NiZn$_3$Mg$_4$O$_8$ (P3m1) was studied in SevenNet-0 (machine-learned potential), where its volume equals 12 Å³/atom. Within vdW-DF3-opt1, a neutral vacant nitrogen site (VN) (site 2 of 6) in AlIn$_2$Sc$_3$N$_6$ (Pm) (pure-element reservoirs, 48-atom supercell) (remark: doubtful: it includes the strain energy of another functional's geometry) is found to have a formation energy of 3.1 eV. The (110) surface of VPtGa (I4mm) (9.8 Å film) was studied in r2SCAN, where its work function equals 4.5 eV. A (110) slab of Au$_4$Mn$_3$ (I4/mmm) (11.7 Å thick layer) was studied in PBEsol (remark: not the ground state), where its mean distance to the nearest neighbour equals 2.672 Å, its distance between the film's outermost nuclei equals 9.452 Å and its shortest distance between two atoms equals 2.619 Å. Within r2SCAN+D3(BJ), a (100) slab of Zr$_2$Te (C2/m) (7.6 Å thick layer) is found to have a density of states within about 0.2 eV of the Fermi level of 1.071 states/eV per atom. A sheet of GeP (R-3m) (3 layers) was studied in HISS, where its calculated band gap equals 1.1 eV. When bulk GeP (C2/m) is measured, the band gap is 0.9 eV. Within HISS, Bi$_2$Au$_3$Cd$_5$Pd$_8$ (Cm) (remark: doubtful: it includes the strain energy of another functional's geometry) is found to have an energy of mixing from Pd4Au4Bi and Pd4Cd4Bi in the I4/mmm structure of -47.36 meV/atom. A (100) slab of NiRhMg$_4$ (I422) (6.2 Å thick layer) was studied in HSE06, where its calculated band gap equals 0.0 eV. Within PBEsol, Pd$_2$BaGe (R-3m) is found to have a density of states within about 0.2 eV of the Fermi level of 0.600 states/eV per atom and a mean Fermi velocity of 5.526 10⁵ m/s. Within r2SCAN, a (11-20) slab of AlScY$_2$O$_6$ (R-3) (5.5 Å thick layer) is found to have a mean distance to the nearest neighbour of 1.944 Å, a distance between the film's outermost nuclei of 4.526 Å and a shortest distance between two atoms of 1.821 Å. A free-standing 2D crystal of Bi$_2$AuF$_{12}$ (P-1) (1L) was studied in HSE06+D3(BJ), where its density of states within about 0.2 eV of the Fermi level equals 0.202 states/eV per atom. Bi substituting for Se in FrLiHgSe2 (I-4m2) (1 in 10) was studied in LDA (remark: doubtful: it includes the strain energy of another functional's geometry), where its substitution energy equals 2.2 eV. A free-standing 2D crystal of GeAs$_2$Te$_4$ (R-3m) (2-layer slab) was studied in r2SCAN+rVV10, where its hole mass (harmonic mean over directions) equals 0.225 m_e. PtSeTe (P-3m1) was studied in r2SCAN+D3(BJ), where its lattice constant a equals 3.900 Å and its lattice constant c equals 10.39 Å. Titanium at the zirconium position (TiZr) (13-fold site) in Zr$_3$Fe$_2$Si$_4$ (C2/m) (substitution level 1/9) was studied in r2SCAN, where its lattice constant a equals 9.832 Å, its lattice constant b equals 3.903 Å, its lattice constant c equals 7.496 Å, its mean distance from the doped site to its 13 nearest neighbours equals 2.817 Å and its change in volume per atom equals -1.343 %. Hf4V4Si3Ge (Amm2) was studied in MACE-MPA-0 (machine-learned potential), where its volume equals 16 Å³/atom. V$_4$Ag$_3$CuO$_{12}$ (Immm) was studied in PET-MAD-S 1.6 (machine-learned potential) (remark: doubtful: the cell and its end members may not have kept one structure), where its energy of mixing from CuVO3 and AgVO3 in the Im-3 structure equals -4.850 meV/atom. Within r2SCAN, In$_5$Co$_2$Zr$_2$Hf$_2$ (P2/m) is found to have a lattice constant a of 7.501 Å, a lattice constant b of 3.262 Å and a lattice constant c of 9.029 Å. Zirconium at the silver position (ZrAg) in monoclinic Ag$_2$CO$_3$ (substitution level 1/12) was studied in r2SCAN, where its substitution energy equals -3.2 eV. MnFe3Co2 (Cmmm) was studied in PET-OMat-S (machine-learned potential), where its volume equals 11 Å³/atom. Within PBEsol, neutral antisite aluminum on the zirconium sublattice (AlZr) in Al$_3$NiPtCoZr$_3$ (P3) (simulation box of 27 atoms) is found to have a density of states within about 0.4 eV of the Fermi level of 0.515 states/eV per atom. The (11-20) surface of LaScSe2 (R-3m) (15.9 Å film) was studied in HSE06 (remark: doubtful: it includes the strain energy of another functional's geometry), where its surface energy equals 0.9 J/m2. Within PBEsol, CoTiSi (P31m) is found to have a density of states within about 0.4 eV of the Fermi level of 0.707 states/eV per atom. Cu$_4$SiGeSe$_6$ (Cm) was studied in HSE06, where its energy of mixing from Cu2SiSe3 and Cu2GeSe3 in the Cmc21 structure equals 0.076 meV/atom. Within TM, RuKO$_3$ (R-3m) is found to have a density of states within about 0.2 eV of the Fermi level of 0.501 states/eV per atom. A (10-10) slab of Sc$_3$O (R-3c) (6.4 Å thick layer) was studied in PBEsol, where its surface energy equals 1.3 J/m2. Zr$_3$B$_4$ (Immm) was studied in HSE06, where its calculated band gap equals 0.0 eV. Within PBEsol, WRh5 (Amm2) (remark: without LO-TO splitting) is found to have a highest zone-center phonon frequency of 249 cm-1. Within HSE06, bismuth at the tin position (BiSn) in SnCdPSb (I2$_1$2$_1$2$_1$) (substitution level 1/8) is found to have a calculated gap between filled and empty levels of 0.000 eV. Within r2SCAN, silver at the platinum position (AgPt) in Al$_2$Cu$_2$PtRhTi$_2$ (P-4m2) (substitution level 1/4) is found to have a lattice constant a of 4.301 Å, a lattice constant c of 6.111 Å, a mean distance from the doped site to its 8 nearest neighbours of 2.686 Å and a change in volume per atom of 0.566 %. A (010) slab of TaSrF$_7$ (P2$_1$/m) (10.8 Å thick layer) was studied in LDA (remark: doubtful: it includes the strain energy of another functional's geometry), where its surface energy equals 0.5 J/m2. Within SCAN0, Be$_2$GeSiP$_4$ (I-4) is found to have a calculated band gap of 2.4 eV.